## RhTa5 [#123]
PET-OMat-S (machine-learned potential) results
minimum optical phonon frequency ω_min at the Γ point (imaginary modes negative): 65.91 cm⁻¹

## Al5C3N [P63mc], -1.5% biaxial strain in the (10-10) plane
PET-MAD-S 1.6 (machine-learned potential) results
average volume per atom: 11.1 Å3/atom
lab value: unstrained Al5C3N (P63mc): volume 11.22 Å³/atom (diffraction)

## PdIrHf2 [#225], cell parameters taken from Hf2MnPd
mTASK results
DOS near E_F (about ±0.2 eV): 0.632 states/eV per atom
average v_F: 5.758 10⁵ m/s

## In4Sc3Lu [#139]
DFT-PBEsol results
longitudinal acoustic velocity (polycrystalline average): 4.069 km/s
shear sound speed (polycrystalline): 2.228 km/s
θ_D^el: 263.3 K

## RuPdGe [#194]
HISS results
calculated bandgap: 0.00 eV

## Cd4SnS2Te3 [#160]
DFT-PBEsol results
formation energy: -0.34 eV/atom

## MoRh [P-6m2]
DFT-HSE06 results
average volume per atom: 14.3 Å3/atom

## PdBaO3 [#186]
DFT-HSE06 results
calculated bandgap: 3.33 eV

## magnesium molybdate (MgMoO4) [#141]
MS1 results
remark: doubtful: it includes the strain energy of another functional's geometry
formation energy: -2.30 eV/atom
lab value: MgMoO4 (monoclinic, C2/m): formation enthalpy -1400.4 kJ/mol (298 K)

## B2 VRu [Pm-3m], +4.5% uniaxial strain along [111]
OFR2 results
average volume per atom: 13.4 Å3/atom
lab value: unstrained VRu (Pm-3m): volume 13.50 Å³/atom (diffraction)

## Bi4Cu2Mg2Ba3 [#164]
DFT-PBEsol results
formation energy: -0.59 eV/atom

## InLa2Ge [#123]
DFT-r2SCAN results
formation energy: -0.73 eV/atom